r²SCAN+U predicts that Cs2NaCrF6 in R-3m has a shear modulus G of 20 GPa and a modulus of elasticity of 52 GPa.
r2SCAN predicts that RbFe2P2 in I4/mmm has a shear modulus G of 30 GPa and a modulus of elasticity of 72 GPa.
r2SCAN predicts that KBaAu2Sb2 in P-3m1 has a shear modulus G of 19 GPa and a modulus of elasticity of 50 GPa.
r2SCAN gives Cu6TiO8 in I422 a shear modulus G of 37 GPa and a modulus of elasticity of 102 GPa.
r²SCAN+rVV10 predicts that LaAl3Ge3 in R-3 has a shear modulus G of 42 GPa and a modulus of elasticity of 103 GPa.
r2SCAN gives Ca23AgHf4O32 in P2/m a shear modulus G of 65 GPa and a modulus of elasticity of 162 GPa.
r²SCAN+rVV10 predicts that Sc2(CN2)3 in R-3c has a shear modulus G of 30 GPa and a modulus of elasticity of 80 GPa.
r²SCAN+rVV10 predicts that GaGeSb in P-3m1 has a shear modulus G of 36 GPa and a modulus of elasticity of 90 GPa.
r2SCAN gives hexagonal perovskite Ba3ZnRu2O9 a shear modulus G of 53 GPa and a modulus of elasticity of 138 GPa.
r2SCAN gives Sc6Pt5Ag in Immm a shear modulus G of 38 GPa and a modulus of elasticity of 104 GPa.
r2SCAN predicts that Nd2GeS in C2/c has a shear modulus G of 45 GPa and a modulus of elasticity of 112 GPa.
r2SCAN gives WRu2Zn in Fm-3m a shear modulus G of 128 GPa and a modulus of elasticity of 334 GPa.
r2SCAN predicts that Pt5GaP in P4/mmm has a shear modulus G of 73 GPa and a modulus of elasticity of 198 GPa.
r2SCAN gives MnFeAl4 in P4/mmm a shear modulus G of 91 GPa and a modulus of elasticity of 215 GPa.
r2SCAN gives naquite (FeSi) (spin-paired calculation) a shear modulus G of 168 GPa and a modulus of elasticity of 410 GPa. Experiment gives FeSi (P213) a shear modulus of 116.5 GPa (ultrasonic interferometry with synchrotron X-rays) and a Young's modulus of 310 GPa.
r2SCAN gives ZrTa2Pd9 in I4/mmm a shear modulus G of 86 GPa and a modulus of elasticity of 228 GPa.
r2SCAN gives Zr3InN in Cmcm a shear modulus G of 79 GPa and a modulus of elasticity of 198 GPa.
r2SCAN gives LuFe2BC in Cmcm a shear modulus G of 107 GPa and a modulus of elasticity of 268 GPa.
r2SCAN predicts that Ag2SiO3 in P212121 has a shear modulus G of 19 GPa and a modulus of elasticity of 55 GPa.
r²SCAN+rVV10 gives Ba2Ca2P3 in C2/m a shear modulus G of 24 GPa and a modulus of elasticity of 59 GPa.
r2SCAN predicts that AgHg2InTe4 in I-42m has a shear modulus G of 14 GPa and a modulus of elasticity of 37 GPa.
r2SCAN gives Li4Ag7Cd in P-1 a shear modulus G of 22 GPa and a modulus of elasticity of 60 GPa.
r2SCAN predicts that Mn2Ru7 in P-3m1 has a shear modulus G of 103 GPa and a modulus of elasticity of 270 GPa.
r2SCAN gives Cu3Sn in P63/mmc a shear modulus G of 45 GPa and a modulus of elasticity of 119 GPa. As measured, Cu3Sn (Pmmn) has a shear modulus of 41.69 GPa (293 K, from Young's modulus and Poisson's ratio measured in compression). As measured, Cu3Sn (phase not stated) has a Young's modulus of 141 GPa (intermetallic grain in 78Bi-14Cu-8Sn solder, nanoindentation).
r²SCAN+rVV10 predicts that MgAl10O16 in R3m has a shear modulus G of 113 GPa and a modulus of elasticity of 288 GPa.
r2SCAN predicts that Pt11CuGe24 in P2/m has a shear modulus G of 59 GPa and a modulus of elasticity of 154 GPa.
r2SCAN gives ZrRh2Si2 in I4/mmm a shear modulus G of 104 GPa and a modulus of elasticity of 266 GPa.
r²SCAN+U gives NiSb2O6 in P42/mnm a shear modulus G of 103 GPa and a modulus of elasticity of 263 GPa.
r2SCAN predicts that AgCd2GaS4 in I-42m has a shear modulus G of 19 GPa and a modulus of elasticity of 51 GPa.
r2SCAN gives HfTi3N in Pmn21 a shear modulus G of 61 GPa and a modulus of elasticity of 160 GPa.
r²SCAN+rVV10 gives InTe3 in Cmcm a shear modulus G of 15 GPa and a modulus of elasticity of 39 GPa.
r2SCAN predicts that HfCuGe in P-62m has a shear modulus G of 71 GPa and a modulus of elasticity of 183 GPa.